Computed values

Q: What does PBE+D3(BJ) give for rhombohedral MoAsF [R3m, rhombohedral] (+2.25% uniaxial deformation along [11̄00], cell otherwise fixed)?
A: The mean distance to the nearest neighbour is 2.305 Å, the shortest distance from As to its first shell of neighbours is 2.532 Å and the longest distance from As to its first shell of neighbours is 2.550 Å.

Task: estimate the PBEsol result for In6PAs2Sb3 [Pm].
Answer: lowest optical phonon at the zone centre (negative if imaginary) 30.23 cm⁻¹

Q: What does HSE06@PBE give for orthorhombic barium strontium palladium oxide BaSrPdO₃ [Imm2, orthorhombic] (at p = 12 GPa)?
A: The calculated smallest direct gap is 2.584 eV.

Task: estimate the PBEsol result for monoclinic In₅Al₃P₇As [Cm, monoclinic] ((001) in-plane biaxial strain of +3%).
Answer: calculated band gap 1.00 eV

Task: estimate the PET-OMat-S (machine-learned potential) result for rhombohedral intermetallic Zn₃In₂ [R3̄m, rhombohedral].
Answer: shear modulus (Hill average) 13.03 GPa, Young's modulus (Hill average) 35.32 GPa, elastic constant C11 78.35 GPa, elastic constant C12 36.34 GPa, elastic constant C13 30.56 GPa and elastic constant C33 40.95 GPa

Task: estimate the PBE result for hexagonal ZrMoCS [P6̄m2, hexagonal] (P6̄m2 ordering, 0% unlike pairs) (remark: doubtful: it includes the strain energy of another functional's geometry).
Answer: energy relative to the P-6m2 order with 100% unlike pairs 33.84 meV/atom

Q: What does PBEsol give for a two-dimensional (2D) nanosheet of Ca₂CuO₂Br₂?
A: The lowest optical phonon at the zone centre (negative if imaginary) is 55.83 cm⁻¹.

Q: What does MACE-MPA-0 (machine-learned potential) give for monoclinic Ge₅S₂Se₃ [C2/m, monoclinic]?
A: The volume is 21.7 Å³/atom.

Q: What does PBE+U give for tetragonal cesium cobalt zinc oxide Cs₂Co₂Zn₄O₇ [P4₂/mnm, tetragonal]?
A: The largest spin moment on one atom is 2.640 μB.

Task: estimate the PBE result for orthorhombic sodium lithium hydride NaLi₃H₄ [Pmmm, orthorhombic].
Answer: formation energy -0.32 eV/atom

Measurements on unstrained BiSbSe2Te (alloy, R-3m) find a band gap of 0.26 eV (5 K, onset of infrared transmittance).
Q: What does PBE+D3(BJ) give for rhombohedral BiSbSe₂Te [R3m, rhombohedral] ((0001) in-plane biaxial strain of -1.2%)?
A: The calculated smallest direct gap is 0.388 eV.

Task: estimate the LDA result for trigonal GeC₅ [P3m1, trigonal] ((0001) in-plane biaxial strain of +1.2%).
Answer: hole mass (harmonic mean over directions) 0.459 m_e, energy relative to the unstrained cell 5.007 meV/atom and mean in-plane stress, positive in tension 8.827 GPa